Mg2Cd2Se3Te [C2, monoclinic] by DFT (r2SCAN) -> energy of formation -1.03 eV per atom
BaMgAg2Ta2O8 [P-3, trigonal] by B1WC -> calculated band gap 3.62 eV
Pd5AuC2 [C2, monoclinic] by BLYP -> density of states within about 0.2 eV of the Fermi level 0.331 states/eV per atom
ZrNb2Ti3Ge2Si [Amm2, orthorhombic], (010) biaxial strain, ε∥ = +2.4%, ε⊥ = 0 by PET-OMat-S (machine-learned potential) -> energy relative to the unstrained cell 18.98 meV/atom, mean in-plane stress, positive in tension 7.067 GPa
PbZn4S5 [I4/mmm] by DFT (r2SCAN) -> density of states within about 0.2 eV of the Fermi level 0.086 states/eV per atom
V2Ti4C3N3 [P3m1] by DFT (r2SCAN) -> elastic constant C33 670.7 GPa, elastic constant C44 68.01 GPa, Poisson's ratio (Hill average) 0.290, longitudinal speed of sound in a polycrystal 9.096 km/s, transverse speed of sound in a polycrystal 4.949 km/s, elastic Debye temperature 769.4 K
GaSb [I-4m2, tetragonal] by DFT (LDA) -> density of states within about 0.2 eV of the Fermi level 0.385 states/eV per atom, mean Fermi velocity 12.12 10⁵ m/s
V6MnCo [Amm2, orthorhombic] by hybrid DFT (HSE06) -> density of states within about 0.4 eV of the Fermi level 0.654 states/eV per atom
GeSnC [P2/c, monoclinic] by DFT-PBEsol (remark: doubtful: the cells may differ in a second way, such as a distortion that only some of them made, so their differences needn't come from the stated change) -> density of states within about 0.4 eV of the Fermi level 0.092 states/eV per atom
CsRb2ReO4 [I-42m, tetragonal] by MACE-MPA-0 (machine-learned potential) -> lowest optical phonon at the zone centre (negative if imaginary) 46.16 cm⁻¹
Ba3GeO [Pm-3m, cubic] by DFT-PBEsol (remark: without LO-TO splitting) -> top optical phonon 192 cm⁻¹
Nb5CrMn4 [P4/mmm, tetragonal] by DFT-PBEsol -> net moment 0.04 μB per atom
C12H8AgN5O3 [C2, monoclinic] by DFT-PBEsol (remark: doubtful: it includes the strain energy of another functional's geometry) -> energy of formation 0.01 eV per atom
CaLaIrZn [Amm2, orthorhombic], uniaxial [001] strain of -2.25% by DFT (r2SCAN) -> lattice constant a 4.168 Å, lattice constant b 4.198 Å, lattice constant c 11.12 Å, density 7.448 g/cm³, mean distance to the nearest neighbour 2.828 Å, shortest distance from Ca to its first shell of neighbours 3.082 Å
Hf4Ag3AuCu16 [P-43m, cubic], 4.5 GPa by MACE-MPA-0 (machine-learned potential) -> volume 13.7 Å³ per atom
alpha-cristobalite GeO2 [P41212], -1% uniaxial strain along [100] by hybrid DFT (HSE06) -> lattice constant c 7.230 Å, density 3.736 g/cm³, mean distance to the nearest neighbour 1.736 Å, shortest distance from Ge to its first shell of neighbours 1.735 Å, longest distance from Ge to its first shell of neighbours 1.738 Å, mean transverse strain 0.127 % [lab value: unstrained GeO2 (α, tetragonal, P42/mnm): density = 6.239 g/cm³ (293 K); unstrained GeO2 (α-cristobalite type, P41212): a = 4.99, c = 7.06 Å]
AgNaZnSiTe4 [I-4] by DFT-PBEsol -> energy of formation -0.22 eV per atom
TaNbAgCo3 [R3m] by DFT (r2SCAN) (remark: doubtful: the cells may be in different spin or electronic states, so their differences needn't come from the stated change) -> energy of formation 0.31 eV per atom
Ti3B2O [C2/c] by SevenNet-0 (machine-learned potential) -> shear modulus (Hill average) 108.8 GPa, Young's modulus (Hill average) 278.9 GPa, highest zone-centre vibration of the computed cell 648.9 cm⁻¹, energy relative to the C2/m order 44.07 meV/atom, Poisson's ratio (Hill average) 0.282, longitudinal speed of sound in a polycrystal 8.859 km/s
Nb2Ta5 [I4/mmm, tetragonal] by DFT (r2SCAN) -> volume 18.1 Å³ per atom
HgIn4Sb4Se [R3m] by PET-OMat-S (machine-learned potential) -> elastic constant C44 14.09 GPa, Poisson's ratio (Hill average) 0.321, longitudinal speed of sound in a polycrystal 3.259 km/s, transverse speed of sound in a polycrystal 1.673 km/s, elastic Debye temperature 169.6 K
FeAl6Ge2 [P-62m, hexagonal] by AM05 -> calculated band gap 0.00 eV
Cd4SeSPo2 [Ama2] by r2SCAN+D3(BJ)+SOC (remark: doubtful: it includes the strain energy of another functional's geometry) -> energy of formation -0.47 eV per atom
Na4IrS4 [C2/m, monoclinic] by TASK (remark: not the ground state) -> density of states within about 0.2 eV of the Fermi level 0.231 states/eV per atom, spin polarisation near the Fermi level -98.57 %, largest spin moment on one atom 1.473 μB
AuScO2 [R-3m, rhombohedral], lattice parameters set to AgScO2 values by DFT-PBEsol -> elastic Debye temperature 330.5 K
C3F3BrN2S3 [P2_1/m, monoclinic] by SevenNet-l3i5+D3(BJ) (machine-learned potential) (remark: doubtful: it relaxed to a cell whose proportions differ from the given one's by over 8%; without LO-TO splitting) -> top optical phonon 1348 cm⁻¹
Ga2Al3Sb5 [Cm, monoclinic] by hybrid DFT (HSE06) -> volume 29.2 Å³ per atom
YHfPt2 [P4/mmm, tetragonal] by RPA@r2SCAN -> energy of formation -1.12 eV per atom
L12 NpGa3 by hybrid DFT (HSE06) -> largest spin moment on one atom 3.357 μB [lab value: ordered moment = 1.5 μB (for Np, Mössbauer spectroscopy)]
Mo4CrSi3 [I4/mcm] by SCAN -> density of states within about 0.4 eV of the Fermi level 0.649 states/eV per atom
Ni12AlP3 [P4/mmm, tetragonal], 6 GPa by HISS -> volume 10.0 Å³ per atom
fct CoPt, uniaxial [001] strain of +0.5% by hybrid DFT (HSE06) -> calculated band gap 0.00 eV [lab value: unstrained CoPt (phase not stated): band gap = 0 eV (metallic, no gap)]